1. Ba3SiO5 (space group I4/mcm): PBE volume 17.2 Å^3/atom; vs measured: volume 16.62 Å³/atom (diffraction)
2. ordered InTe0.5Se0.5 (space group R3m), 2D form, 3 layers: r²SCAN+D3(BJ) (remark: doubtful) ionization potential (IP) 5.23 eV
3. Zn2SiGeAs4 (space group I-4): r2SCAN Voigt–Reuss–Hill shear modulus 46.09 GPa, Young's modulus (Voigt–Reuss–Hill average) 114.3 GPa, maximum phonon frequency at Γ (simulation cell) 383.5 cm-1, energy of mixing ΔE_mix (reference states: ZnGeAs2 and ZnSiAs2, both in space group I-42d) 0.236 meV atom⁻¹, Poisson's ratio (Hill) 0.240, longitudinal wave velocity of the polycrystalline aggregate 5.183 km s⁻¹
4. Y2Sc3Al2InN8 (space group Pmm2): PET-OMat-S (machine-learned potential) (remark: doubtful: the cell and its end members may not have kept one structure) energy of mixing ΔE_mix (reference states: Y2Sc3In3N8 and Y2Sc3Al3N8, both in space group Pmm2) 12.50 meV atom⁻¹